First-principles data

We ran rev-vdW-DF2 on CsCl-type thallium bromide and found that its bulk modulus K is 24 GPa. Experimentally, it has a bulk modulus of 21.6 GPa.

We ran LDA on skutterudite cobalt triarsenide (space group Im-3) and found that its bulk modulus K is 138 GPa. In experiments on it, the bulk modulus is 101 GPa (skutterudite).

When cubic niobium-tin is calculated with r²SCAN, Reuss's bound at 300 K, the bulk modulus K is 166 GPa. Measurements on it find a bulk modulus of 165 GPa (A15, 35 K, adiabatic).

We ran AM05 on Bi12SiO20 (space group I23) and found that its bulk modulus K is 55 GPa. When Bi12SiO20 (I23) is measured, the bulk modulus is 63 GPa (powder, synchrotron X-ray diffraction under pressure).